Q: What does SevenNet-0 (machine-learned potential) give for TlGa3Al2P6 (thallium gallium aluminum phosphide) (P3m1, No. 156)?
A: The formation energy is -0.4 eV per atom.

Q: What does rVV10 give for tungsten pentafluoride (C2/c, No. 15) (remark: without LO-TO splitting)?
A: The highest zone-center phonon frequency is 687 cm⁻¹.
Experiment gives WF5 (C2/m) a highest zone-centre phonon of 751 cm⁻¹ (powder, 295 K, ATR infrared spectroscopy).

Task: estimate the PBE0 result for Sn2MgS2Se (I4/mmm, No. 139) (with the lattice vectors of MgPb2S2Se).
Answer: median energy of the optical transitions 4.381 eV

Q: What does r²SCAN give for Sc2AlN3 (Immm) (+3.6% uniaxial strain along [010], other dimensions held)?
A: The energy relative to the unstrained cell is 13.19 meV/atom and the uniaxial stress, positive in tension is 10.81 GPa.

Task: estimate the PET-OMAD-S (machine-learned potential) result for LaRuGa5 (P4/mmm).
Answer: shear modulus (Hill average) 49.15 GPa, Young's modulus (Hill average) 124.3 GPa, elastic constant C11 154.9 GPa, elastic constant C12 38.25 GPa, elastic constant C13 59.40 GPa and elastic constant C33 170.6 GPa

Task: estimate the r²SCAN result for ordered Ga0.75Al0.25N (R3m, No. 160) (+1.6% axial strain along [11-20] at fixed cross-section) (remark: without LO-TO splitting).
Answer: highest zone-center phonon frequency 775 cm⁻¹

Task: estimate the DD-r2SCANH result for potassium metagallate (I-42d, No. 122).
Answer: calculated smallest direct gap 6.512 eV

Task: estimate the PBEsol result for V2CP MAX phase.
Answer: density of states within about 0.2 eV of the Fermi level 0.438 states/eV per atom

Task: estimate the r2SCAN0 result for In2MgGeN4 (Pm, No. 6).
Answer: calculated band gap 2.3 eV

Task: estimate the PBEsol result for SrLu2S2H4 (I4/mmm).
Answer: bulk modulus 80 GPa

Task: estimate the AM05 result for WNi3Ga2 intermetallic (P4/mmm, No. 123).
Answer: density of states within about 0.2 eV of the Fermi level 0.602 states/eV per atom

Q: What does HSE06 give for Ruddlesden-Popper Ba2ZrO4 (I4/mmm)?
A: The calculated band gap is 4.6 eV.